DFT results

GGA-PBEsol predicts that In4Al3NP6 (R3m) (lattice fixed to that of Ga4Al3NP6) (remark: doubtful: the gap is so narrow that the bands may be crossed or inverted) has a theoretical min. direct gap of 0.024 eV. M08-SO predicts that RbK2H2F (I4/mmm) has a theoretical min. direct gap of 6.784 eV. HSE06 gives AuZrAsO5 (C2/c) a theoretical min. direct gap of 3.607 eV. HSE06 gives Na3Li3TePo2 (Imm2) (uniaxially strained by +2.25% along [001]) a theoretical min. direct gap of 2.458 eV. HSE06 predicts that BaPbSe2 (R-3m) has a theoretical min. direct gap of 2.271 eV and a hole conductivity effective mass (directional harmonic mean) of 0.379 m_0. DD-r2SCANH predicts that YTaO4 (I41/amd) has a theoretical min. direct gap of 7.141 eV. Experimentally, YTaO4 (C2/c) has a band gap of 5.0 eV (transmittance). HSEsol gives M-type LuTaO4 a theoretical min. direct gap of 5.698 eV. GLLB-SC gives Cd3ZnSe4 (Amm2) (+3.6% shear strain between [010] and [100]) a theoretical min. direct gap of 1.353 eV.